Computed values

Within PBEsol+U, a 2D slab of cupric chloride (+3% uniaxial strain in its plane, at right angles to a shortest lattice vector) (remark: doubtful: it relaxed to a cell whose proportions differ from the given one's by over 8%) is found to have a calculated band gap E_g of 0.98 eV. InGaAl2O6 [R3, #146] (+0.5% biaxial strain in the (0001) plane) was studied in DFT (PBE), where its direction-averaged hole mass m_h (harmonic mean) equals 1.758 m0, its total energy per atom referenced to zero strain equals 0.604 meV/atom and its mean biaxial stress (tension positive) equals 2.253 GPa. NiAs-type aluminium arsenide [P6_3/mmc, #194] was studied in GFN1-xTB (tight binding) (remark: doubtful: it relaxed to a cell whose proportions differ from the given one's by over 8%), where its volume equals 16.7 Å3/atom. In experiments on AlAs (F-43m), the volume is 22.67 Å³/atom (diffraction). Within DFT (PBE), Sc10FeSnGe6 [P-31m, #162] is found to have a net spin moment of 0.09 Bohr magnetons per atom. Within DFT (PBE), Li2MgBi [P4/mmm] is found to have a cell parameter a of 4.395 Å, a cell parameter along the c axis of 4.398 Å, a calculated density of 4.831 g/cm^3 and a ⟨d_NN⟩ of 3.108 Å. Within PET-OMAD-S+D3(BJ) (machine-learned potential), In3GaTe2Se2 [P3m1, #156] (+1.6% biaxial strain in the (0001) plane) is found to have a total energy per atom referenced to zero strain of 3.385 meV/atom and a mean biaxial stress (tension positive) of 1.114 GPa. Within DFT-LDA, orthorhombic magnesium germanium nitride [Pna2_1, #33] is found to have a cell parameter a of 5.460 Å, a lattice constant b of 6.565 Å, a cell parameter along the c axis of 5.135 Å, a calculated density of 4.509 g/cm^3, a ⟨d_NN⟩ of 1.899 Å and a min. N–1NN distance of 1.842 Å. In experiments on MgGeN2 (Pna21), a = 5.502, b = 6.625, c = 5.184 Å (293 K, powder XRD, on the paper's own axes) and the density is 4.41 g/cm³ (X-ray density, X-ray powder diffraction). YSc2AlN4 [C2/m, #12] was studied in PET-OMat-S (machine-learned potential), where its volume equals 11.7 Å3/atom. Within DFT (PBEsol), Sr2Ag2SiGe [Pmm2] is found to have a formation energy from the elements of -0.40 eV per atom. Within DFT (PBE), Nd6Co6As17 [I-43m, #217] is found to have a volume of 20.3 Å3/atom. zinc-blende ZnSe was studied in GW (G0W0@LDA), where its calculated band gap E_g equals 2.11 eV. Measurements on ZnSe (F-43m) find a band gap of 2.58 eV (sphalerite, at Γ). Within DFT (PBE), HgMg3S4 [Cm, #8] is found to have a formation energy from the elements of -1.09 eV per atom. CoNiCu [P3m1, #156] was studied in EAM (force field), where its C44 equals 60.02 GPa, its Voigt-Reuss-Hill Poisson ratio ν_VRH equals 0.302, its longitudinal sound speed in the polycrystalline material equals 5.282 km s⁻¹, its transverse acoustic velocity v_T in polycrystalline form equals 2.810 km s⁻¹ and its θ_D^el equals 417.1 K. InSc2AlO6 [R3, #146] (+0.5% biaxial strain in the (0001) plane) was studied in HSE06 hybrid DFT (remark: doubtful: it includes the strain energy of another functional's geometry), where its total energy per atom referenced to zero strain equals -2.450 meV/atom. AgNiSb2 [P-3m1] was studied in DFT-LDA, where its density of states within about 0.2 eV of the Fermi energy equals 0.379 states/eV per atom and its Fermi velocity averaged over the Fermi surface equals 7.077 10⁵ m/s. VMo2TaC4 [R3m, #160] (-4.5% biaxial strain in the (10-10) plane, other dimensions held) was studied in revPBE, where its density of states within about 0.2 eV of the Fermi energy equals 0.480 states/eV per atom.